Zn2PbSrO2S2 [P3m1, No. 156], -2.4% uniaxial deformation along [11-20]; TASK; calculated band gap: 3.6 eV
antiperovskite InTi3N; DFT (LDA) (remark: doubtful: it includes the strain energy of another functional's geometry); energy of formation: -1.1 eV/atom
Ga5InZn2Sr2 [C2, No. 5]; DFT (r2SCAN); density of states within about 0.2 eV of the Fermi level: 0.327 states/eV per atom
ramsdellite TiO2 [Pnma, No. 62]; hybrid DFT (HSE06); volume: 11 Å³/atom; vs observed: volume 11.43 Å³/atom (diffraction)
ZnTe, shear strain of +3.38% between the [110] and [001] directions; PBEsol+D3(BJ); calculated smallest direct gap: 1.309 eV; vs observed: unstrained ZnTe (F-43m): band gap 2.26 eV (bulk)
CrPd3As2 [Ibam]; DFT-PBEsol; lowest optical phonon at the zone centre (negative if imaginary): 49.17 cm⁻¹
Bi3CuAuCo [P-3m1, No. 164]; DFT (r2SCAN); volume: 22 Å³/atom
ordered Hf0.5Zr0.5 [P-6m2, No. 187]; rSCAN; volume: 23 Å³/atom
YC [Cmcm, No. 63]; DFT (LDA); calculated band gap: 0.0 eV
Fe3Pt2Mn3 [R-3m, No. 166]; DFT-PBEsol (remark: not the ground state; without LO-TO splitting); top optical phonon: 253 cm-1
LaNiSnSi [Cmcm], +3.6% shear strain between [100] and [010]; DFT (r2SCAN); density of states within about 0.2 eV of the Fermi level: 0.394 states/eV per atom; energy relative to the unstrained cell: 3.322 meV/atom; shear stress: 1.440 GPa
GaFe2Ti [Fm-3m, No. 225], -0.75% biaxial strain parallel to (001); DFT-PBEsol (remark: doubtful: the cells may differ in a second way, such as a distortion that only some of them made, so their differences needn't come from the stated change); density of states within about 0.2 eV of the Fermi level: 0.859 states/eV per atom
CoZrLiSi [P4/nmm, No. 129]; DFT (r2SCAN); density of states within about 0.4 eV of the Fermi level: 0.324 states/eV per atom; spin polarisation near the Fermi level: -11.40 %; largest spin moment on one atom: 1.140 μB; energy relative to the F-43m order: 209.8 meV/atom
Ba3GeO [Pm-3m, No. 221]; DFT (LDA); bulk modulus: 47 GPa
ZnPd3Y2Si4 [P-4m2, No. 115], under biaxial strain of +2% in the (001) plane, other dimensions fixed; hybrid DFT (HSE06); density of states within about 0.2 eV of the Fermi level: 0.246 states/eV per atom; energy relative to the unstrained cell: 10.78 meV/atom; mean in-plane stress, positive in tension: 4.881 GPa
Ca3Fe2PbO9 [P-3m1], on the lattice of Ba3Fe2PbO9; PBEsol+DMFT; largest lasting moment of a d shell in the paramagnet: 3.815 μB; largest instantaneous moment of a d shell: 3.969 μB
t-Se, shear strain of +1.5% between the [11-20] and [0001] directions; HSE06+BSE; median energy of the optical transitions: 3.651 eV
stannite ZnCu2SiTe4 [I-42m, No. 121], +3% [110] uniaxial strain, lateral dimensions fixed; DFT-PBEsol; calculated band gap: 0.0 eV; vs observed: unstrained ZnCu2SiTe4 (stannite, I-42m): band gap 1.47 eV (300 K, direct)
Ti5C6 [Cmmm, No. 65]; DFT (r2SCAN); density: 4.649 g/cm³; mean distance to the nearest neighbour: 1.986 Å; lattice constant a: 3.087 Å; lattice constant b: 24.45 Å; lattice constant c: 2.948 Å; mean distance from the C site to its first shell of neighbours: 2.056 Å
CdAlBSnO6 [R3]; hybrid DFT (HSE06) (remark: doubtful: it includes the strain energy of another functional's geometry); energy of formation: -2.0 eV/atom
CdPbSn2Se4 [Cmmm, No. 65]; vdW-DF-cx (remark: without LO-TO splitting); top optical phonon: 147 cm-1
Al2VTi3N2 [P-6m2, No. 187]; MACE-MPA-0 (machine-learned potential); energy of formation: -1.1 eV/atom
Ti4S2Se5Te [P3m1, No. 156]; DFT (LDA); energy of formation: -1.2 eV/atom
Zr3TiC2Ga2 [P3m1, No. 156], using the Zr3TiC2Sn2 cell parameters; HISS+SOC; density of states within about 0.2 eV of the Fermi level: 0.240 states/eV per atom
CdPb3Te4 [R-3m, No. 166], -2.4% biaxial strain parallel to (0001); PET-MAD-S 1.6 (machine-learned potential); energy relative to the unstrained cell: 6.925 meV/atom; mean in-plane stress, positive in tension: -1.408 GPa
Ni5Si [P-62m, No. 189], using the Cu5Si cell parameters; DFT (r2SCAN); mean distance to the nearest neighbour: 2.527 Å; mean distance from the Ni site to its 12 nearest neighbours: 2.539 Å
CoPt2Fe3Mn2 [Pmm2, No. 25]; DFT (r2SCAN) (remark: doubtful: it relaxed to a cell whose proportions differ from the given one's by over 8%); calculated band gap: 0.0 eV
Al3Se2S [Immm, No. 71]; DFT (r2SCAN); density of states within about 0.2 eV of the Fermi level: 0.387 states/eV per atom
Cu7Si2 [P-3m1, No. 164], pressure: 12 GPa; DFT (LDA); density of states within about 0.2 eV of the Fermi level: 0.226 states/eV per atom
W6TaHf2 [C2/m, No. 12]; DFT-PBEsol; energy of formation: 0.0 eV/atom
YWO4 [I41/a], at 9 GPa; DFT-PBEsol; volume: 11 Å³/atom
Ag5Mn [Amm2, No. 38]; hybrid DFT (HSE06) (remark: not the ground state); net moment: 0.8 μB/atom